Simulation summary

* VGeSb in P4/nmm: PET-OMat-S (machine-learned potential) volume per atom 17 Å³/atom
* Al4CuIr2 in R-3m: MACE-MPA-0 (machine-learned potential) volume per atom 15 Å³/atom
* SnHfTe2 in P4mm: r2SCAN+rVV10 volume per atom 26 Å³/atom
* SnHgCu2Te4 in Fmm2: SG4 volume per atom 29 Å³/atom
* Ag6LaBa2 in P6/mmm: MACE-MPA-0 (machine-learned potential) volume per atom 29 Å³/atom
* Zn3MgSTe3 in Pm: MACE-MPA-0 (machine-learned potential) volume per atom 28 Å³/atom
* CaBa3Sr2N2Sb2 in Fmmm: DFT (PBEsol) volume per atom 29 Å³/atom
* Ta3TeS in Cmcm: rev-vdW-DF2 volume per atom 21 Å³/atom
* LaSi in P21/m: r2SCAN meta-GGA volume per atom 26 Å³/atom [experimental value: LaSi (Pnma): volume 25.16 Å³/atom (diffraction)]
* Zr2Hf5N2 in C2/m: r2SCAN meta-GGA volume per atom 18 Å³/atom
* Ag3PTe4 in Pmn2_1: PET-OMat-S (machine-learned potential) volume per atom 31 Å³/atom
* Ti5Ru4Cu in P4/m: DFT (PBEsol) volume per atom 14 Å³/atom